Compound & Space group & Case & Theory & Remark & Formation energy from the elements [eV/atom] & lab value \\
\hline
CuSnO2 & P4/nmm & - & PBEsol & - & -0.92 & - \\
La$_{3}$Y$_{3}$Ta$_{2}$O$_{14}$ & Pm, #6 & - & SevenNet-0 (machine-learned potential) & - & -3.44 & - \\
PtSeS & P2$_{1}$/c, #14 & - & PBEsol & - & -0.29 & - \\
ordered Hg$_{0.5}$Mg$_{0.5}$Te & R3m, #160 & - & r2SCAN & - & -0.62 & - \\
Ru$_{3}$Ti$_{2}$Al & P-3m1, #164 & - & PET-OMat-S (machine-learned potential) & - & -0.77 & - \\
WSSe & P3m1, #156 & isolated sheet, 1L & PET-OMat-S+D3(BJ) (machine-learned potential) & - & -0.65 & - \\
PbAl2SnO6 & R3 & - & LDA & doubtful: it includes the strain energy of another functional's geometry & -2.48 & - \\
Mg$_{2}$Sb$_{3}$ & P-3m1, #164 & - & PET-MAD-S 1.6 (machine-learned potential) & - & -0.17 & - \\
vacancy-ordered double perovskite cesium tellurium bromide & - & - & PBEsol & - & -1.26 & - \\
ordered Hg$_{0.8}$Zn$_{0.2}$Te & I-4m2, #119 & - & LDA & doubtful: it includes the strain energy of another functional's geometry & -0.16 & - \\
rutile-type tungsten dioxide & - & - & PBE & doubtful: it includes the strain energy of another functional's geometry & -1.84 & WO2 (P21/c): formation enthalpy = -589.9 kJ/mol \\
W$_{2}$MoS$_{6}$ & Cm, #8 & isolated sheet, 1L & SevenNet-l3i5 (machine-learned potential) & doubtful: it includes the strain energy of another functional's geometry & -0.86 & - \\
arsenic triiodide & R-3, #148 & - & PBE+D3(BJ) & - & -0.54 & formation enthalpy = -58.2 kJ/mol, or -0.151 eV/atom (D0_5, trigonal, 298 K) \\
ordered Zr$_{0.5}$Ti$_{0.5}$PtTe$_{4}$ & P2/m, #10 & - & rSCAN & doubtful: it includes the strain energy of another functional's geometry & -0.67 & - \\
ordered LiGa$_{0.5}$Al$_{0.5}$O$_{2}$ & C2/m, #12 & - & LDA & doubtful: it includes the strain energy of another functional's geometry & -2.64 & - \\
hexagonal molybdenum phosphide & - & - & PBEsol & - & -0.77 & - \\